Computed values

| crystal | symmetry | system | theory | volume [Å³ per atom] | experiment |
|---|---|---|---|---|---|
| In2PAs | P-4m2 | +0.5% biaxial strain in the (001) plane | CHGNet 0.3.0 (machine-learned potential) | 28.1 | - |
| Mo2Si10W3 | #12 | [010] axis strained uniaxially by +1% | GGA-PBEsol | 13.4 | - |
| Ni3Pt | #47 | - | GGA-PBEsol | 11.7 | - |
| Co2Fe3Mn | #123 | - | PET-OMat-S (machine-learned potential) | 11.4 | - |
| Co10HoMn7Nd | #160 | - | GGA-PBE | 13.0 | - |
| CuO2Sn | #99 | - | PBE+D3 | 15.9 | - |
| ZnS | P63mc | - | GGA-PBEsol | 19.2 | ZnS (8-layer polytype, P63mc): volume = 19.71 Å³/atom (diffraction) |
| CoAgGe2 | Pmn21 | at 1.5 GPa | GGA-PBEsol | 15.0 | - |